| compound | symmetry | case | method | remark | atomic volume [A^3/atom] | experiment |
|---|---|---|---|---|---|---|
| K2MnS2 | Ibam | -0.8% uniaxial strain along [100] | MACE-MPA-0+D3(BJ) (machine-learned potential) | - | 27 | unstrained K2MnS2 (Ibam): volume 27.06 Å³/atom (diffraction) |
| orthorhombic NiGe | Pnma | - | GGA-PBE | - | 14 | volume 13.40 Å³/atom (diffraction) |
| Ti2CN | R-3m, No. 166 | +3% (0001) biaxial strain | GGA-PBEsol | - | 10 | - |
| cubic perovskite SrSnO3 | - | - | GGA-PBEsol | - | 13 | SrSnO3 (Pnma): volume 13.07 Å³/atom (diffraction) |
| tin copper oxide (Sn5CuO6) | Pmm2, No. 25 | - | PBE+D3(BJ) | - | 17 | - |
| bcc Pt | - | - | r²SCAN | - | 16 | Pt (Fm-3m): volume 15.09 Å³/atom (diffraction) |
| AgCuCl2 | P-4m2 | - | PBE+D3(BJ) | - | 19 | - |
| LaBiAl2O6 | I-42m | - | r²SCAN | - | 11 | - |
| titanium palladium cobalt silicide (Ti2PdCoSi4) | Pm, No. 6 | under 3 GPa pressure | GGA-PBEsol | - | 13 | - |
| L10 NiFe | P4/mmm | - | GGA-PBEsol | - | 11 | volume 11.49 Å³/atom (diffraction) |
| gallium yttrium oxide (GaYO3) | P3m1, No. 156 | - | GGA-PBEsol | - | 12 | - |
| gallium antimonide (GaSb) | - | +0.8% (110) biaxial strain | revPBE | - | 31 | - |
| defect chalcopyrite CdIn2Se4 | I-4 | - | GGA-PBE | - | 30 | - |
| ordered In0.5Al0.5N | R3m, No. 160 | under 8 GPa pressure | PET-OMat-S (machine-learned potential) | - | 13 | - |
| ordered Si0.5Ge0.5 | Cm, No. 8 | - | PET-OMAD-S (machine-learned potential) | - | 21 | - |
| tungsten vanadium silicide (WVSi4) | Cmmm, No. 65 | - | GGA-PBE | - | 13 | - |
| GaB7N4P4 | Pmm2, No. 25 | under 1 GPa pressure | GFN1-xTB (tight binding) | - | 12 | - |
| Pb3SnZr2O9 | Cmmm | - | WC | - | 14 | - |
| Ge3Si8C | Cm, No. 8 | -3% strain applied along the [100] axis | PET-OMAD-S (machine-learned potential) | - | 19 | - |
| Pt-Ni-Cu compound Pt2NiCu3 | P-3m1, No. 164 | -2% (0001) biaxial strain | GGA-PBE | - | 13 | - |
| cobalt nickel silicide (CoNiSi4) | P4/mmm, No. 123 | -3% (001) biaxial strain | GGA-PBEsol | - | 12 | - |
| SiSn | Pmma | -0.8% biaxial strain in the (001) plane | GGA-PBEsol | - | 26 | - |
| lanthanum scandium thallium carbide (La3Sc3Tl2C2) | P-4m2, No. 115 | - | GGA-PBEsol | - | 23 | - |
| La-Ni-Zn compound LaNi2Zn | P63/mmc, No. 194 | +3% (10-10) biaxial strain | GGA-PBE | - | 17 | - |
| Rb-Au-Tl compound RbAu4Tl6 | P-6m2, No. 187 | - | PET-OMat-S (machine-learned potential) | - | 28 | - |
| wurtzite ZnO | P63mc | - | LDA | - | 11 | volume 11.90 Å³/atom (298 K, diffraction) |
| tungsten selenide (WSe3) | P4/nmm, No. 129 | - | GGA-PBE | doubtful: it relaxed to a cell whose proportions differ from the given one's by over 8% | 38 | - |
| Ge6Si5C | P3m1, No. 156 | under 5 GPa pressure | GGA-PBEsol | - | 19 | - |
| yttrium palladium germanide (Y4PdGe8) | Pmm2, No. 25 | under 5 GPa pressure | PET-OMat-S (machine-learned potential) | - | 20 | - |
| Bi2FeScO6 | P4/mmm | - | SevenNet-0 (machine-learned potential) | - | 13 | - |
| L12 Pt3Mn | Pm-3m, No. 221 | - | LDA | - | 14 | volume 14.80 Å³/atom (diffraction) |
| titanium platinum silicide (Ti3PtSi4) | Pm, No. 6 | - | PET-OMat-S (machine-learned potential) | - | 15 | - |